How well do first-principles methods describe NdTe2 (P4/nmm)?

### Volume
| source | value | notes |
|---|---|---|
| optB86b-vdW | 30.44 Å³/atom | calculated |
| optB88-vdW | 31.23 Å³/atom | calculated |
| HSE06 | 30.56 Å³/atom | calculated |
| revTPSS | 30.28 Å³/atom | calculated |
| PBE0 | 30.57 Å³/atom | calculated |
| vdW-DF3-opt2 | 30.33 Å³/atom | calculated |
| PBE | 31.1 Å³/atom | calculated |
| rMS-RPBEl | 30.94 Å³/atom | calculated |
| r2SCAN-L | 31.11 Å³/atom | calculated |
| r²SCAN | 31.13 Å³/atom | calculated |
| rev-vdW-DF2 | 30.49 Å³/atom | calculated |
| PBEsol | 29.33 Å³/atom | calculated |
| revPBE | 31.84 Å³/atom | calculated |
| LDA | 28.93 Å³/atom | calculated |
| lab | 29.30 Å³/atom | diffraction |

### Lattice constant c
| source | value | notes |
|---|---|---|
| PBEsol | 9.016 Å | calculated |
| rev-vdW-DF2 | 9.127 Å | calculated |
| BLYP | 9.36 Å | calculated |
| LDA | 8.938 Å | calculated |
| HSE06 | 9.132 Å | calculated |
| r²SCAN | 9.14 Å | calculated |
| PBE | 9.153 Å | calculated |
| PBE0 | 9.136 Å | calculated |
| LAK | 9.306 Å | calculated |
| SCAN | 9.182 Å | calculated |
| r2SCAN+rVV10 | 9.087 Å | calculated |
| PBE+D3 | 9.035 Å | calculated |
| revPBE | 9.217 Å | calculated |
| r2SCAN+D3 | 9.079 Å | calculated |
| lab | 9.026 Å | diffraction |
| lab | 9.06 Å | Cu2Sb type |

### Band gap
| source | value | notes |
|---|---|---|
| r²SCAN | 0.00 eV | calculated |
| rMS-RPBEl | 0.00 eV | calculated |
| PBEsol | 0.00 eV | calculated |
| optPBE-vdW | 0.00 eV | calculated |
| PBEsol with Hubbard-I f levels, on the r2SCAN+rVV10 structure | 0.00 eV | calculated |
| r2SCAN+U, with Nd³⁺ and U = 5 eV, on the r2SCAN+rVV10 structure | 0.00 eV | calculated |
| PBEsol+SOC | 0.00 eV | calculated |
| HSE06 | 0.00 eV | calculated |
| lab | 0.48 eV | - |

### Lattice constant a
| source | value | notes |
|---|---|---|
| revPBE+D3 | 4.428 Å | calculated |
| MS2 | 4.443 Å | calculated |
| RPBE | 4.564 Å | calculated |
| rev-vdW-DF2 | 4.477 Å | calculated |
| PBE | 4.503 Å | calculated |
| BEEF-vdW | 4.555 Å | calculated |
| r2SCAN+rVV10 | 4.498 Å | calculated |
| SCAN | 4.48 Å | calculated |
| r²SCAN | 4.518 Å | calculated |
| HSE06 | 4.481 Å | calculated |
| PBEsol | 4.431 Å | calculated |
| LDA | 4.407 Å | calculated |
| PBE0 | 4.481 Å | calculated |
| r2SCAN+D3 | 4.494 Å | calculated |
| lab | 4.377 Å | Cu2Sb type |